{"compound": "Bi2FeInO6", "space_group": "R3", "method": "r2SCAN+U", "remark": "with spin-orbit coupling", "energy above competing phases [meV/atom]": 44}
{"compound": "ordered Ge₀.₅Si₀.₅F₃", "space_group": "#15", "method": "r2SCAN+rVV10", "density [g/cm³]": 3.84, "energy above competing phases [meV/atom]": 13, "cohesive energy [eV/atom]": 4.69}
{"compound": "Cs₃F₁₀KNa₂O₂Y₂", "space_group": "#71", "method": "r2SCAN+rVV10", "energy of formation [eV/atom]": -3.3}
{"compound": "Bi₂O₂S (bismuth oxysulphide)", "space_group": "#58", "method": "r2SCAN+rVV10", "net moment [μB/atom]": 0.0}
{"compound": "PdB5P7O26", "space_group": "P2", "system": "temperature: 300", "method": "HSE06", "lattice thermal conductivity along c at 300 K by the Boltzmann equation in HSE06 [W/(m K)]": 15.16}
{"compound": "MgNiO2", "space_group": "P4/mmm", "system": "temperature: 300, grain: 20", "method": "Boltzmann equation in PET-OMat, on a structure that the potential relaxed and DFT didn't", "mean width of the phonons, as a share of their frequency, at 300 K by the Boltzmann equation in a learned potential [%]": 1.56, "share of the lattice thermal conductivity that is tunnelling between modes at 300 K by the Boltzmann equation in a learned potential [%]": 0.98, "share of the heat-carrying phonons' scattering that is by four-phonon collisions at 300 K by the Boltzmann equation in a learned potential [%]": 8.4, "free path beyond which half of the heat is carried at 300 K by the Boltzmann equation in a learned potential [nm]": 219.3}
{"compound": "WTe₂ (tungsten telluride)", "space_group": "#194", "method": "r2SCAN", "calculated Kane energy of the transition across the least direct gap [eV]": 0.95}
{"compound": "Ir₃MgNbSb₃V", "space_group": "#8", "method": "Meep, on r2SCAN with the gap of HSE06", "wire-grid extinction ratio at 365 nm [dB]": 61.8, "wire-grid transmittance at 365 nm [%]": 57}
{"compound": "fluorite-type copper dialuminide", "system": "spin-orbit: if heavy", "method": "r2SCAN", "resistivity at 300 K of a square wire 8 nm wide in r2SCAN, with any correction for spin-orbit coupling [μΩ cm]": 13.4}
{"compound": "BeKSb", "space_group": "#194", "system": "(0001) slab", "method": "r2SCAN", "surface energy [J/m2]": 0.5}
{"compound": "ZrNF (zirconium nitride fluoride)", "space_group": "#59", "method": "r2SCAN", "net moment [μB/atom]": 0.0}
{"compound": "NbWZr₇", "space_group": "#146", "system": "(01-12) slab", "method": "r2SCAN", "surface energy [J/m2]": 1.8}
{"compound": "F₆K₅MnNbO₅Zr", "space_group": "#75", "method": "PBEsol+U", "electronic permittivity": 3.20, "lowest optical vibration [cm⁻¹]": 44, "highest vibration at Γ, with the longitudinal shift [cm⁻¹]": 859, "largest principal refractive index": 1.86, "largest principal Born charge of Zr [e]": 7.58}
{"compound": "C₃Cl₂Hf₂Zr₂", "space_group": "#164", "system": "gap: HSE06", "method": "Meep, on r2SCAN+D4", "mask's difference in best focus between two pitches [nm]": 8.1, "contrast of the mask's dense lines [%]": 99.8}
{"compound": "AlScSi", "space_group": "#63", "method": "r2SCAN", "volume [Å³/atom]": 17}
{"compound": "Au₂O₁₀Pd₇", "space_group": "#80", "system": "gap: HSE06, wavelength: 193, period: 100, width: 30, height: 150", "method": "r2SCAN, with independent particles", "film's refractive index n at 193 nm": 1.95, "film's extinction coefficient k at 193 nm": 1.56}
{"compound": "Ca₂Cu₆Mg₂Zn₉", "space_group": "#166", "system": "(10-11) slab", "method": "r2SCAN", "work function [eV]": 3.5}
{"compound": "BaO₄Yb₃", "space_group": "#166", "method": "r2SCAN", "bulk modulus [GPa]": 110}
{"compound": "C₂MoTc₂", "space_group": "#194", "system": "(0001) slab", "method": "r2SCAN", "work function [eV]": 4.3}
{"compound": "Mg₂GeO₄ (magnesium orthogermanate)", "space_group": "#227", "system": "temperature: 300", "method": "Boltzmann equation in PET-MAD, on a structure that the potential relaxed and DFT didn't", "share of the lattice thermal conductivity that is tunnelling between modes at 300 K by the Boltzmann equation in a learned potential [%]": 2.24, "share of the heat-carrying phonons' scattering that is by four-phonon collisions at 300 K by the Boltzmann equation in a learned potential [%]": 2.0, "free path beyond which half of the heat is carried at 300 K by the Boltzmann equation in a learned potential [nm]": 92.2, "lattice thermal conductivity along a at 300 K by the Boltzmann equation in a learned potential [W/(m K)]": 32.22, "lattice thermal conductivity along b at 300 K by the Boltzmann equation in a learned potential [W/(m K)]": 32.22, "lattice thermal conductivity along c at 300 K by the Boltzmann equation in a learned potential [W/(m K)]": 32.22}
{"compound": "Mg5ZnSn6Sb12", "space_group": "I-4", "system": "wavelength: 850, thickness: 1000, diameter: 20, bias: 1, gap: HSE06, bands: hse06", "method": "HSE06, with r2SCAN's spin-orbit correction", "calculated band gap in the photodiode [eV]": 0.65}
{"compound": "CuMn₄NaTe₆", "space_group": "#8", "system": "wavelength: 633, thickness: 10", "method": "r2SCAN", "mean absorption of a small sphere in water from 400 to 700 nm [μm² per μm³]": 6.3, "mean absorption of a small sphere in water from 700 to 1350 nm [μm² per μm³]": 13.7, "mean ε2 of the transitions between bands from 800 to 2500 nm": 7.4}
{"compound": "CoMn₂O₆Rb", "space_group": "#162", "method": "r2SCAN+U", "density [g/cm³]": 4.13, "energy above competing phases [meV/atom]": -51}
{"compound": "Mg2CdZnTe4", "space_group": "Cm", "method": "r2SCAN+rVV10", "energy of formation [eV/atom]": -0.8}
{"compound": "stannite Cu₂HgSiTe₄", "space_group": "#121", "method": "HSE06", "volume [Å³/atom]": 28}
{"compound": "CaV₂O₆ (calcium metavanadate)", "space_group": "#13", "experiment": "CaV2O6 (C2/m): formation enthalpy -2329 kJ/mol (298 K, Kubaschewski's thermochemical tables)", "method": "r2SCAN+U", "energy of formation [eV/atom]": -2.6}
{"compound": "LaSbTeTh", "space_group": "#160", "method": "r2SCAN+rVV10", "volume [Å³/atom]": 33}
{"compound": "wurtzite GaSb", "space_group": "P63mc", "system": "temperature: 300", "experiment": "GaSb (zincblende, F-43m): thermal conductivity 0.33 W/(cm K)", "method": "Boltzmann equation in r2SCAN", "mean lattice thermal conductivity at 300 K by the Boltzmann equation in r2SCAN [W/(m K)]": 29.53, "lattice thermal conductivity in its worst direction at 300 K by the Boltzmann equation in r2SCAN [W/(m K)]": 26.99, "ratio of the best direction's lattice thermal conductivity to the worst's at 300 K by the Boltzmann equation in r2SCAN": 1.14, "mean width of the phonons, as a share of their frequency, at 300 K by the Boltzmann equation in r2SCAN [%]": 0.51, "share of the lattice thermal conductivity that is tunnelling between modes at 300 K by the Boltzmann equation in r2SCAN [%]": 0.10}
{"compound": "In₂Se₃Sn", "space_group": "#156", "method": "r2SCAN+rVV10", "bulk modulus [GPa]": 25}
{"compound": "CsIr2As2", "space_group": "I4/mmm", "system": "spin-orbit: if heavy", "method": "the Boltzmann equation for a metal (r2SCAN, scaled by Ziman's formula, with PBEsol's spin-orbit correction)", "phonon-limited resistivity at 77 K by Ziman's formula in r2SCAN, with any correction for spin-orbit coupling [μΩ cm]": 5.38}
{"compound": "NiRh₂Y₃", "space_group": "#164", "system": "(01-11) slab, no spin", "method": "r2SCAN", "work function [eV]": 3.1}
{"compound": "BaBiTl", "space_group": "#216", "method": "HSE06", "calculated least direct gap [eV]": 1.07}